DFT results

When Ta2Se5 (Pmmn) (-3% (001) biaxial strain) is calculated with r2SCAN+D3(BJ), the atomic volume is 31 A^3/atom.
We ran EAM (force field) on MoPtPdCu (F-43m) and found that its atomic volume is 15 A^3/atom.
We ran DFT-PBEsol on Au4Mn2Li3 (C2/m) and found that its atomic volume is 15 A^3/atom.
We ran HISS on ZrTiSi (P4/nmm) and found that its atomic volume is 18 A^3/atom.
We ran MACE-MPA-0 (machine-learned potential) on TaNiAgAl (F-43m) and found that its atomic volume is 15 A^3/atom.
We ran DFT-PBEsol on WMoRuCo5 (C2) (uniaxial strain ∥ [010]: -2.4%) and found that its atomic volume is 11 A^3/atom.
We ran hybrid DFT (HSE06) on Ca2PtO4 (Cmmm) and found that its atomic volume is 14 A^3/atom.
When trigonal barium silicide (P-3m1) (uniaxial strain ∥ [11-20]: +0.8%) is calculated with DFT-PBEsol, the atomic volume is 25 A^3/atom. In experiments on unstrained BaSi2 (P-3m1), the volume is 25.20 Å³/atom (diffraction).
We ran DFT-PBEsol on SrMgZn2In2 (P-3m1) and found that its atomic volume is 23 A^3/atom.
When YSi2 (P6/mmm) is calculated with hybrid DFT (HSE06), the atomic volume is 19 A^3/atom. Measurements on it find a volume of 17.53 Å³/atom (diffraction).
We ran DFT (r2SCAN) on CuSnSb2 (I-42d) and found that its atomic volume is 30 A^3/atom.
We ran PET-OMat-S (machine-learned potential) on Zr3VMoC5 (Cm) and found that its atomic volume is 12 A^3/atom.
We ran DFT (r2SCAN) on BaCeFe2O6 (P4/mmm) (remark: doubtful) and found that its atomic volume is 12 A^3/atom.
We ran DFT (LDA) on VMnAl2 (P4/mmm) and found that its atomic volume is 13 A^3/atom.
When MnAgTl2Te4 (I-42m) is calculated with PET-OMat-S (machine-learned potential), the atomic volume is 36 A^3/atom.
When Pb5Zn2Se3Te4 (Imm2) is calculated with DFT (r2SCAN), the atomic volume is 30 A^3/atom.
We ran PET-OMat-S (machine-learned potential) on Sc2ZrTaN4 (P2/m) (uniaxial strain ∥ [001]: +0.75%) and found that its atomic volume is 11 A^3/atom.
We ran PET-OMat-S (machine-learned potential) on zircon-type gadolinium orthovanadate (+0.75% (100) biaxial strain) and found that its atomic volume is 14 A^3/atom. In experiments on unstrained GdVO4 (I41/amd), the volume is 13.63 Å³/atom (diffraction).
We ran DFT-PBEsol on Co4Pd3Ni3 (P3m1) and found that its atomic volume is 12 A^3/atom.
When SiO2 (silicon(IV) oxide) (C2/m) is calculated with MACE-MPA-0+D3(BJ) (machine-learned potential), the atomic volume is 8 A^3/atom. In the lab, SiO2 (P3221) shows a volume of 12.57 Å³/atom (diffraction).
We ran mBEEF on LiCoN (Pmn21) (+4.5% (010) biaxial strain) and found that its atomic volume is 10 A^3/atom.
We ran EAM (force field) on TaAl2 (P6422) and found that its atomic volume is 17 A^3/atom.
We ran DFT-PBEsol on Mn2Co3Al (Cmmm) (uniaxial strain ∥ [001]: -0.5%) and found that its atomic volume is 11 A^3/atom.
We ran DFT-PBEsol on Ni2Mo3O8 (P63mc) (-2% biaxial strain in the (0001) plane) (remark: doubtful: this method may have relaxed the cell to another structure than the given one) and found that its atomic volume is 11 A^3/atom.